Q: What does LDA give for copper(II) sulfide in P42/mmc?
A: The V/N is 17.1 Å3/atom.
In the lab, CuS (P63/mmc) shows a volume of 16.82 Å³/atom (55 K, diffraction).

Task: estimate the PBE0 result for Sc2BiAlO6 in R3.
Answer: theoretical energy band gap 4.37 eV

Task: estimate the PBE+U result for Li3WCo4O8 in C2/m.
Answer: heat of formation -1.77 eV per atom

Task: estimate the PBE+U result for CaCoMnO4 in Pnma.
Answer: heat of formation -2.15 eV per atom

Task: estimate the PBEsol result for Co6PdNi in Pm.
Answer: near-Fermi-level density of states (DOS, window half-width ≈ 0.2 eV) 1.114 states/eV per atom, spin polarization ratio near the Fermi energy -74.00 % and maximum spin magnetic moment on a single atom 1.690 μ_B

Q: What does r²SCAN give for B4NP3 in R3m?
A: The minimum optical phonon frequency ω_min at the Γ point (imaginary modes negative) is 179.1 cm-1.

Q: What does PBE+D4 give for BiSbTe3 in R3m?
A: The heat of formation is -0.17 eV per atom.

Task: estimate the PBE+D3(BJ) result for tetradymite-type Sb2SeTe2 (+2% biaxial strain in the (0001) plane).
Answer: a 4.272 Å, lattice constant c 28.66 Å, calculated density 6.353 g/cm^3, average nearest-neighbour interatomic distance 3.006 Å, minimum first-shell distance around Se 3.012 Å and longest Se bond length in the first coordination shell 3.012 Å
Experimentally, unstrained Sb2SeTe2 (rhombohedral tetradymite, R-3m) has a = 4.178, c = 29.896 Å (300 K, hexagonal setting, powder XRD).

Q: What does PBEsol give for In2NAs in P3m1 (+1% biaxial strain in the (0001) plane)?
A: The V/N is 21.6 Å3/atom.

Q: What does SevenNet-0 (machine-learned potential) give for nickel disilicide in Fm-3m (remark: without LO-TO splitting)?
A: The highest phonon wavenumber at q = 0 (without LO–TO splitting) is 308 cm-1.

Task: estimate the PBE result for Cd2ZnSe3 in I4/mmm (on the lattice of Eu2ZnSe3) (remark: doubtful).
Answer: near-Fermi-level density of states (DOS, window half-width ≈ 0.2 eV) 0.224 states/eV per atom

Task: estimate the PBE result for magnesium oxide in P63/mmc (remark: doubtful: it includes the strain energy of another functional's geometry).
Answer: ΔE (vs. P42/mnm phase) 370.2 meV atom⁻¹

Task: estimate the GFN1-xTB (tight binding) result for ordered PbSe0.5Te0.5 in Pm.
Answer: V/N 28.3 Å3/atom

Task: estimate the PBEsol result for lithium hexafluorozirconate in P-31m (remark: doubtful).
Answer: reciprocal of the direction-averaged inverse hole effective mass 2.247 m_e

Q: What does PBE give for NbTiO4 in I-4m2?
A: The calculated density is 4.523 g/cm^3, the average nearest-neighbour interatomic distance is 2.004 Å, the a is 3.922 Å, the lattice constant c is 9.777 Å and the average Ti-site bond length (6 nearest neighbors) is 2.018 Å.

Q: What does SevenNet-l3i5+D3(BJ) (machine-learned potential) give for InScO3 in Cm?
A: The bulk modulus K is 139 GPa.

Q: What does r²SCAN give for CuAlTi2O6 in R3 (-1.2% biaxial strain in the (0001) plane) (remark: without LO-TO splitting)?
A: The highest phonon wavenumber at q = 0 (without LO–TO splitting) is 745 cm-1.

Task: estimate the PBE+D3(BJ) result for In8Te3Se3S2 in Pm.
Answer: V/N 30.7 Å3/atom

Task: estimate the r²SCAN result for MnFeCo2Ni4 in Pmm2.
Answer: theoretical energy band gap 0.00 eV

Task: estimate the MACE-MPA-0 (machine-learned potential) result for Pb2TiSnO6 in P4mm (+2.4% biaxial strain in the (110) plane).
Answer: V/N 14.0 Å3/atom

Task: estimate the SevenNet-0 (machine-learned potential) result for ZrVSi4 in P2/c.
Answer: Hill-averaged shear modulus GH 42.66 GPa, VRH-averaged elastic modulus E 117.0 GPa, Poisson's ratio (Voigt–Reuss–Hill average) 0.371, vL (polycrystal) 6.606 km s⁻¹, S-wave velocity of the polycrystalline material 2.989 km s⁻¹ and Debye temperature from elastic wave velocities 409.1 K

Task: estimate the LDA result for SnTiO2Se in Pmm2.
Answer: lattice constant b 5.035 Å and calculated density 5.661 g/cm^3

Task: estimate the PBE result for 4H-silicon.
Answer: V/N 20.5 Å3/atom
Measurements on Si (Fd-3m) find a volume of 20.02 Å³/atom (diffraction).

Task: estimate the PBEsol result for Ga4N3Sb in P3m1.
Answer: near-Fermi-level density of states (DOS, window half-width ≈ 0.2 eV) 0.148 states/eV per atom